Calculated properties

| crystal | space group | method | volume per atom [Å3/atom] | measured |
|---|---|---|---|---|
| orthorhombic ScB2C2 | Pbam | DFT (r2SCAN) | 9.2 | - |
| rhombohedral Ni3GaAl intermetallic | R-3m | DFT (r2SCAN) | 11.5 | - |
| monoclinic Ac2CuTcO6 (actinium copper technetium oxide) | P21/c | r²SCAN+rVV10 | 12.9 | - |
| rhombohedral LaAlH6 (lanthanum aluminum hydride) | R-3m | DFT (r2SCAN) | 9.7 | - |
| rhombohedral IrSCl | R3m | r²SCAN+rVV10 | 19.6 | - |
| CaLa2MgAl2 | P-3m1 | DFT (PBE) | 28.3 | - |
| Cs3LaBr6 | C2/c | r²SCAN+rVV10 | 41.1 | - |
| DyMo6S8 | R-3 | DFT (r2SCAN) | 18.2 | - |
| cotunnite-type SnCl2 | Pnma | r²SCAN+rVV10 | 26.2 | volume = 26.49 Å³/atom (diffraction) |
| orthorhombic Li2VN2 (lithium vanadium nitride) | Ibam | DFT (r2SCAN) | 10.7 | - |
| rhombohedral Li3Ac3P4 (lithium actinium phosphide) | R-3m | r²SCAN+rVV10 | 23.9 | - |
| orthorhombic Mg2BeN2 (magnesium beryllium nitride) | Ibam | hybrid DFT (HSE06) | 9.1 | - |
| cubic TiFe3Co4 intermetallic | Im-3m | DFT (r2SCAN) | 11.8 | - |
| Li3Ga3(BO3)4 | I-43d | DFT (r2SCAN) | 12.8 | - |
| TeO2 | Ia-3 | DFT (r2SCAN) | 16.0 | TeO2 (P41212): volume = 14.70 Å³/atom (diffraction) |
| tetragonal europium fluorochloride | P4/nmm | r²SCAN+rVV10 | 19.0 | - |